HfAg3 (P63/mmc), on the lattice of HfPd3 by r2SCAN meta-GGA => computed band gap 0.00 eV
1T-niobium ditelluride (No. 164), +3% biaxial strain in (0001), no Poisson relaxation by DFT-LDA => computed band gap 0.00 eV; vs expt.: unstrained NbTe2 (C2/m): band gap = 0 eV (a metal, no gap)
Pb2HfTiO6 (Amm2) by RPBE => computed band gap 2.35 eV
tetragonal bismuth oxybromide, +1.5% [100] uniaxial strain by HSE03 => computed band gap 2.77 eV; vs expt.: unstrained BiOBr (tetragonal layered BiOBr, P4/nmm): band gap = 2.79 eV (powder, UV-visible diffuse reflectance)
ZnCdGa4O8 (F-43m), at 5 GPa by DFT-LDA => computed band gap 2.13 eV
Al₂LaLuO₆ (No. 123) by DFT-LDA => computed band gap 3.14 eV
CGe₃Si₄ (No. 215), -1.5% [111] uniaxial strain by GFN1-xTB (tight binding) => computed band gap 0.00 eV
TiSiN2O (Cc), -1.2% biaxial strain in the (001) plane by HSE06+D3(BJ) => computed band gap 3.90 eV
ilmenite-type lithium metaarsenate (No. 148), +1.6% biaxial strain in (0001), no Poisson relaxation by HSE06@PBE => computed band gap 5.03 eV
Co₃Fe₂Pd₃ (No. 47) by DFT (PBE) => computed band gap 0.00 eV
HfZrMo2N4 (C2) by DFT (PBEsol) => computed band gap 0.00 eV
CuGaSSe (Cc), at 8 GPa by DFT (PBE) => computed band gap 0.96 eV; vs expt.: CuGaSSe (I-42d) at ambient pressure: optical gap = 1.92 eV (absorption)
GST124 (No. 166), +2.4% biaxial strain in (0001), no Poisson relaxation by r2SCAN meta-GGA => computed band gap 0.00 eV
GeSe₆Sn₂ (No. 12), -2.4% (001) biaxial strain by PBE+D3(BJ) => computed band gap 0.00 eV
Rb3K3Ag2O2 (P-4m2) by PBE0@PBE => computed band gap 2.21 eV
cadmium chloride (No. 166), +1.5% biaxial strain in (0001), no Poisson relaxation by DFT-LDA => computed band gap 3.06 eV; vs expt.: unstrained CdCl2 (R-3m): band gap = 6.4 eV (single crystal, near-normal-incidence reflectance)
NiPdSi₂ (No. 11), +0.75% (001) biaxial strain by DFT (PBEsol) => computed band gap 0.00 eV
BaCl2 (Pnma), -2.25% biaxial strain in the (100) plane, other dimensions held by HSE06 hybrid DFT => computed band gap 6.12 eV
silica (No. 5) by DFT (PBE) => computed band gap 5.73 eV; vs expt.: SiO2 (phase not stated): band gap = 9.0 eV (300 K)
zirconium disulfide (No. 14) by HSE06@PBE => computed band gap 1.55 eV; vs expt.: ZrS2 (phase not stated): band gap = 1.68 eV (single crystal, 298 K, indirect, E perpendicular to c, optical transmission)
KLaTi2O6 (P4/mmm), P4/mmm order with 67% unlike pairs by DFT-LDA => computed band gap 1.80 eV
ordered AlTe₀.₅Se₀.₂₅S₀.₂₅ (No. 156), +2% strain along the [11̄00] axis, no transverse cell relaxation by DFT-LDA => computed band gap 0.75 eV
ordered Sc₀.₆Ga₀.₄N (No. 71), cell parameters taken from Sc₃In₂N₅ by HSE06 hybrid DFT => computed band gap 2.15 eV
cubic perovskite BaFeO₃, -1% (001) biaxial strain by DFT (PBE) => computed band gap 0.00 eV
cubic perovskite lead metastannate, at 4 gigapascals by HSE06@PBE => computed band gap 3.40 eV; vs expt.: PbSnO3 (Fd-3m) at ambient pressure: band gap = 2.8 eV (powder, UV-vis diffuse reflectance)
ordered Ge₁.₅Si₁.₅N₄ (No. 146), [0001]–[112̄0] shear strain: +3% by AM05 => computed band gap 3.02 eV
SnZn2SeTe2 (P3m1) by rev-vdW-DF2 => computed band gap 0.00 eV
AlGaInP₃ (No. 8), +0.8% (100) biaxial strain by rev-vdW-DF2 => computed band gap 1.51 eV
ordered InP₀.₃₇₅As₀.₆₂₅ (No. 38), Amm2 ordering, 42% unlike pairs by HSE06 hybrid DFT => computed band gap 0.72 eV
B₇InN₈ (No. 35) by HSE06@PBE => computed band gap 3.88 eV
AlLu₂N₃ (No. 164), at 3 gigapascals by r2SCAN meta-GGA => computed band gap 0.68 eV
VCo2NiSi2 (Pmc21), +2.4% biaxial strain in the (001) plane by DFT (PBE) => computed band gap 0.00 eV